- KSb2 in C2/m: r2SCAN and r2SCAN+rVV10 static dielectric constant 18
- AgScTe2 in R3m: r2SCAN and r2SCAN+rVV10 static dielectric constant 18
- Sb2TeSe2 in R-3m: r2SCAN and r2SCAN+rVV10 static dielectric constant 248
- TaNiGa in F-43m: r2SCAN static dielectric constant 31
- Sm2(CN2)3 in C2/m: r2SCAN static dielectric constant 11
- schaurteite (Ca3Ge(SO4)2(OH)6·3H2O): r2SCAN static dielectric constant 6
- PdSiSe3 in C2/m: r2SCAN and r2SCAN+rVV10 static dielectric constant 9
- B1 ScN: r2SCAN static dielectric constant 50; vs observed: ScN (Fm-3m): static permittivity = 29.5 (film, spectroscopic ellipsometry)